First-principles data

ZnHgAs4 (F222) by r²SCAN => a 4.581 angstrom, unit-cell edge length b 10.85 angstrom, ρ 6.596 g/cc, ⟨d<sub>NN</sub>⟩ 2.508 angstrom, mean separation ⟨d⟩ between mercury and its 4 closest neighbors 2.760 angstrom
CaWO4 (I41/a), Sb substituting for W, 25% Sb by r²SCAN => a 5.265 angstrom, lattice parameter c 11.22 angstrom, ⟨d<sub>NN</sub>⟩ (dopant site, 4-fold coordination) 1.894 angstrom, per-atom volume change ΔV/V<sub>0</sub> -0.258 %
In<sub>4</sub>P<sub>2</sub>AsSb (Cm), C substituting for As (C<sub>As</sub>) (site 2 of 2), 1 in 6 by r²SCAN => a 7.395 angstrom, unit-cell edge length b 4.272 angstrom, lattice parameter c 28.43 angstrom, ⟨d<sub>NN</sub>⟩ (dopant site, 4-fold coordination) 2.230 angstrom, per-atom volume change ΔV/V<sub>0</sub> -2.522 %
In<sub>3</sub>GaAs<sub>2</sub>Sb<sub>2</sub> (Amm2), Al substituting for In (Al<sub>In</sub>) (site 2 of 2), 1 in 12 by r²SCAN => a 4.367 angstrom, unit-cell edge length b 8.801 angstrom, lattice parameter c 12.42 angstrom, ⟨d<sub>NN</sub>⟩ (dopant site, 4-fold coordination) 2.572 angstrom, per-atom volume change ΔV/V<sub>0</sub> -1.434 %
Cs<sub>2</sub>RbAlCl<sub>6</sub> (cesium rubidium aluminum chloride) (Fm-3m), Ba substituting for Rb (Ba<sub>Rb</sub>), 1 in 4 by r²SCAN => a 10.89 angstrom, ⟨d<sub>NN</sub>⟩ (dopant site, 6-fold coordination) 3.008 angstrom, per-atom volume change ΔV/V<sub>0</sub> 1.391 %
spinel Mg<sub>2</sub>VO<sub>4</sub>, Ag substituting for vanadium (Ag<sub>V</sub>), 1 in 4 by PBEsol => a 8.463 angstrom, ⟨d<sub>NN</sub>⟩ (dopant site, 4-fold coordination) 2.140 angstrom, per-atom volume change ΔV/V<sub>0</sub> 4.969 %
intermetallic BaZn<sub>5</sub> (Cmcm), Ga substituting for Zn (Ga<sub>Zn</sub>) (site 2 of 3), 1 in 20 by r²SCAN => a 10.79 angstrom, unit-cell edge length b 8.281 angstrom, lattice parameter c 5.290 angstrom, ⟨d<sub>NN</sub>⟩ (dopant site, 8-fold coordination) 2.644 angstrom, per-atom volume change ΔV/V<sub>0</sub> 0.244 %
Hf4FeZn3 (P4/mmm) by PBEsol => a 3.202 angstrom, lattice parameter c 13.06 angstrom
tau4-FeAl<sub>3</sub>Si<sub>2</sub> (Pbcn), Ni substituting for Fe (Ni<sub>Fe</sub>), 1 in 4 by r²SCAN => a 6.008 angstrom, unit-cell edge length b 6.005 angstrom, lattice parameter c 9.505 angstrom, ⟨d<sub>NN</sub>⟩ (dopant site, 10-fold coordination) 2.510 angstrom, per-atom volume change ΔV/V<sub>0</sub> 0.493 %
MgAu5Bi (P4/mmm), Li substituting for Au (12-fold site), 1 in 20 by r²SCAN => a 4.065 angstrom, lattice parameter c 8.553 angstrom, ⟨d<sub>NN</sub>⟩ (dopant site, 12-fold coordination) 2.838 angstrom, per-atom volume change ΔV/V<sub>0</sub> -0.517 %
intermetallic V<sub>2</sub>Pd<sub>3</sub> (I4/mmm), Pt substituting for Pd (Pt<sub>Pd</sub>) (next to 4 Pd and 8 V), 1 in 15 by r²SCAN => a 2.696 angstrom, lattice parameter c 19.38 angstrom, ⟨d<sub>NN</sub>⟩ (dopant site, 12-fold coordination) 2.702 angstrom, per-atom volume change ΔV/V<sub>0</sub> 0.056 %
In<sub>4</sub>AlAs<sub>4</sub>Bi (Cm) by r²SCAN => a 7.517 angstrom, unit-cell edge length b 4.379 angstrom, lattice parameter c 17.94 angstrom, ρ 5.648 g/cc, ⟨d<sub>NN</sub>⟩ 2.613 angstrom, mean separation ⟨d⟩ between bismuth and its 4 closest neighbors 2.764 angstrom
Ni5AlSe2, sheet by r²SCAN => a 3.545 angstrom, thickness between the outermost atoms 6.495 angstrom
CsNaTiO<sub>3</sub> (cesium sodium titanium oxide) (Cmcm), Ga substituting for Ti (Ga<sub>Ti</sub>), 1 in 8 by HSE06 => a 6.018 angstrom, unit-cell edge length b 11.35 angstrom, lattice parameter c 5.606 angstrom, ⟨d<sub>NN</sub>⟩ (dopant site, 5-fold coordination) 1.956 angstrom, per-atom volume change ΔV/V<sub>0</sub> 0.027 %
YTlP2Se6 (P21) by r²SCAN => a 6.814 angstrom, unit-cell edge length b 7.610 angstrom, lattice parameter c 10.38 angstrom [lab value: a = 6.767, b = 7.544, c = 10.218 Å (single crystal, single-crystal X-ray diffraction, on the paper's own axes)]
intermetallic Sr<sub>2</sub>Pt<sub>4</sub>Zn<sub>3</sub>Al (P-4m2), Cu substituting for Pt (Cu<sub>Pt</sub>) (site 2 of 3), 5% Cu by r²SCAN => a 4.270 angstrom, lattice parameter c 10.63 angstrom, ⟨d<sub>NN</sub>⟩ (dopant site, 4-fold coordination) 2.507 angstrom, per-atom volume change ΔV/V<sub>0</sub> -0.020 %
LiNbO3-type zinc metagermanate (R3c), As substituting for Ge (As<sub>Ge</sub>), 1 in 8 by r²SCAN => a 5.033 angstrom, lattice parameter c 13.17 angstrom, ⟨d<sub>NN</sub>⟩ (dopant site, 6-fold coordination) 1.981 angstrom, per-atom volume change ΔV/V<sub>0</sub> 1.625 %
intermetallic VCo<sub>2</sub>Ga<sub>3</sub> (P4/mmm), Hg substituting for Ga (Hg<sub>Ga</sub>) (13-fold site), 1 in 12 by r²SCAN => a 2.797 angstrom, lattice parameter c 9.629 angstrom, ⟨d<sub>NN</sub>⟩ (dopant site, 13-fold coordination) 2.762 angstrom, per-atom volume change ΔV/V<sub>0</sub> 2.255 %
chalcopyrite cadmium tin arsenide, Ru substituting for Cd (Ru<sub>Cd</sub>), 1 in 8 by r²SCAN (remark: doubtful: the k-mesh, or the interpolation on it, may be too coarse) => a 6.154 angstrom, lattice parameter c 11.81 angstrom
BaTiP2S8 (P-3), As substituting for P, 1 in 6 by r²SCAN => a 5.986 angstrom, lattice parameter c 8.664 angstrom, ⟨d<sub>NN</sub>⟩ (dopant site, 4-fold coordination) 2.186 angstrom, per-atom volume change ΔV/V<sub>0</sub> 0.893 %
CdCoC2O6 (R-3) by r²SCAN => a 4.796 angstrom, lattice parameter c 15.55 angstrom
Zr<sub>4</sub>CuP (zirconium copper phosphide) (P4/mcc), S substituting for P (S<sub>P</sub>), 1 in 4 by r²SCAN => a 6.472 angstrom, lattice parameter c 5.400 angstrom, ⟨d<sub>NN</sub>⟩ (dopant site, 10-fold coordination) 2.780 angstrom, per-atom volume change ΔV/V<sub>0</sub> 0.021 %
CsLaTe<sub>2</sub> (cesium lanthanum telluride) (R3m) by r²SCAN => a 4.747 angstrom, lattice parameter c 27.11 angstrom
Ba<sub>2</sub>Pd<sub>5</sub>B<sub>4</sub> (barium palladium boride) (C2/m) by r²SCAN => a 10.35 angstrom, unit-cell edge length b 5.627 angstrom, lattice parameter c 7.576 angstrom